{"compound": "Al₂InSb₃", "space_group": "I-4m2, no. 119", "method": "SCAN", "reciprocal of the direction-averaged inverse hole effective mass [mₑ]": 0.136}
{"compound": "InAlN2", "space_group": "R-3m", "method": "LDA", "reciprocal of the direction-averaged inverse hole effective mass [mₑ]": 0.669}
{"compound": "rutile iridium oxide", "system": "(001) in-plane biaxial strain of +1.2%", "method": "PBEsol", "electron-phonon resistivity at 300 K [micro-ohm cm]": 8.6, "lab value": "unstrained IrO2 (P42/mnm): resistivity = 30 μΩ cm (295 K)"}
{"compound": "AsO₈PY₂", "space_group": "I-4m2, no. 119", "method": "PBEsol", "formation energy [eV per atom]": -2.81}
{"compound": "gamma-MoC", "space_group": "P-6m2", "system": "at 5 GPa", "method": "PET-OMAD-S (machine-learned potential)", "bulk modulus B_0 [GPa]": 345}
{"compound": "Al₂InN₄Sc", "space_group": "R-3m, no. 166", "method": "PET-MAD-S 1.6 (machine-learned potential)", "bulk modulus B_0 [GPa]": 226}
{"compound": "Ni₃Sn", "space_group": "P6₃/mmc, no. 194", "method": "PBEsol", "remark": "doubtful", "density of states N(E) averaged over approximately E_F ± 0.2 eV [states/eV per atom]": 0.588}
{"compound": "CaF2-type cobalt disilicide", "system": "-3% axial strain along [001] at fixed cross-section", "method": "PBEsol", "electron-phonon resistivity at 300 K [micro-ohm cm]": 8.4, "lab value": "unstrained CoSi2 (Fm-3m): resistivity = 15 μΩ cm (single crystal, 298 K, high residual resistivity from defects)"}
{"compound": "WMo3", "space_group": "P4/mmm", "method": "LDA", "density of states N(E) averaged over approximately E_F ± 0.2 eV [states/eV per atom]": 0.576, "⟨v_F⟩ [10⁵ m/s]": 6.071}
{"compound": "cubic BAs", "space_group": "F-43m", "system": "-1.2% biaxial strain in the (111) plane", "method": "PBE", "electron band mass [mₑ]": 0.30}
{"compound": "antifluorite potassium selenide", "system": "fixed K₂S cell", "method": "PBEsol", "calculated lowest direct bandgap [eV]": 2.648}
{"compound": "stishovite (silica)", "space_group": "P4₂/mnm, no. 136", "system": "pressure: 8 GPa", "method": "PBEsol", "bulk modulus B_0 [GPa]": 332, "lab value": "SiO2 (rutile, P42/mnm) at ambient pressure: bulk modulus = 298 GPa (300 K)"}
{"compound": "hcp Cd", "space_group": "P63/mmc", "method": "PBE+D4", "volume per atom [Å^3/atom]": 21.3, "lab value": "volume = 21.59 Å³/atom (diffraction)"}
{"compound": "CoNiSi₂", "space_group": "P4/mmm, no. 123", "method": "r2SCAN", "volume per atom [Å^3/atom]": 10.6}
{"compound": "otavite (cadmium carbonate)", "space_group": "R-3c, no. 167", "system": "pressure: 3 GPa", "method": "PET-OMAD-S (machine-learned potential)", "volume per atom [Å^3/atom]": 11.1, "lab value": "CdCO3 (R-3c) at ambient pressure: volume = 11.39 Å³/atom (diffraction)"}
{"compound": "PdSiV", "space_group": "P4/nmm, no. 129", "method": "PBEsol", "remark": "doubtful: the cell is unstable against strain in DFT", "stiffness matrix element C11 [GPa]": 181.9, "stiffness matrix element C12 [GPa]": 222.5, "stiffness matrix element C13 [GPa]": 133.9, "stiffness matrix element C33 [GPa]": 272.2, "stiffness matrix element C44 [GPa]": 102.3}
{"compound": "K₈S₃Se", "space_group": "Pm-3m, no. 221", "method": "HSEsol", "remark": "doubtful: it includes the strain energy of another functional's geometry", "mixing energy relative to K₂S and K₂Se in the Fm-3m structure [meV/atom]": 2.390}
{"compound": "KCdSb", "space_group": "P4/nmm", "method": "PBEsol", "bulk modulus B_0 [GPa]": 25}
{"compound": "rubidium azide (RbN₃)", "space_group": "P4/mmm, no. 123", "system": "pressure: 12 GPa", "method": "r2SCAN", "a [angstrom]": 3.268, "c lattice constant [angstrom]": 5.486, "theoretical density [g/cm^3]": 3.614, "mean NN distance [angstrom]": 1.578, "shortest Rb nearest-neighbour distance [angstrom]": 2.794, "distance from Rb to its farthest first-shell neighbor [angstrom]": 2.794, "lab value": "RbN3 (I4/mcm) at ambient pressure: density = 2.788 g/cm³ (293 K)"}
{"compound": "AlKSi", "space_group": "F-43m, no. 216", "method": "PBEsol+D3(BJ)", "electron band mass [mₑ]": 0.05}
{"compound": "L10 CuPd", "method": "PET-OMAD-S (machine-learned potential)", "remark": "doubtful: the cell and its end members may not have kept one structure", "ΔE_mix vs. Fm-3m Pd and Fm-3m Cu [meV/atom]": -105.9}
{"compound": "Al₂TiW", "space_group": "P4/mmm, no. 123", "system": "fixed TiCuAl₂ cell", "method": "PBEsol", "remark": "doubtful", "⟨v_F⟩ [10⁵ m/s]": 3.262}
{"compound": "rocksalt lithium bromide", "space_group": "Fm-3m, no. 225", "system": "pressure: 10 GPa", "method": "PBEsol", "calculated lowest direct bandgap [eV]": 5.962, "lab value": "LiBr (Fm-3m) at ambient pressure: band gap = 7.6 eV"}
{"compound": "CNbW", "space_group": "Pmn2₁, no. 31", "method": "PBEsol", "lowest ω_opt(Γ) (< 0 if imaginary) [cm⁻¹]": 132.3, "electron-phonon coupling strength λ": 0.429, "conduction-electron mean free path at 300 K [nm]": 6.196}
{"compound": "antiperovskite potassium auride oxide", "method": "MACE-MPA-0 (machine-learned potential)", "volume per atom [Å^3/atom]": 29.3, "lab value": "volume = 28.78 Å³/atom (diffraction)"}
{"compound": "hawleyite (cadmium sulphide)", "method": "PBEsol", "a [angstrom]": 5.817, "theoretical density [g/cm^3]": 4.875, "mean NN distance [angstrom]": 2.519, "shortest S nearest-neighbour distance [angstrom]": 2.519, "distance from S to its farthest first-shell neighbor [angstrom]": 2.519, "lab value": "a = 5.83 Å (cF8), density = 4.82 g/cm³ (cubic)"}
{"compound": "Hg₂La", "space_group": "P6/mmm, no. 191", "method": "PBEsol", "volume per atom [Å^3/atom]": 25.3, "lab value": "volume = 25.83 Å³/atom (diffraction)"}
{"compound": "AuRu", "space_group": "P-6m2, no. 187", "method": "r2SCAN", "stiffness matrix element C13 [GPa]": 169.0, "stiffness matrix element C33 [GPa]": 309.0, "stiffness matrix element C44 [GPa]": 48.85, "Drude plasma energy ħω_p averaged over directions [eV]": 6.476, "Drude ħω_p (ab-plane component) [eV]": 6.326, "c-axis unscreened plasma energy [eV]": 6.766}
{"compound": "body-centered cubic barium", "system": "pressure: 3 GPa", "method": "PBE", "remark": "doubtful", "density of states N(E) averaged over approximately E_F ± 0.2 eV [states/eV per atom]": 1.124}
{"compound": "ReSTe", "space_group": "F-43m, no. 216", "method": "PBEsol", "remark": "without LO-TO splitting", "top zone-centre optical mode [cm⁻¹]": 448}
{"compound": "AlBPSb", "space_group": "P3m1, no. 156", "method": "PBEsol", "remark": "doubtful", "mean high-frequency relative permittivity": 10.75, "polarization-averaged long-wavelength refractive index": 3.279}
{"compound": "rock-salt LaS", "space_group": "Fm-3m", "method": "PBEsol+D3(BJ)", "bulk modulus B_0 [GPa]": 99, "lab value": "bulk modulus = 89 GPa (powder, synchrotron X-ray diffraction in a diamond anvil cell)"}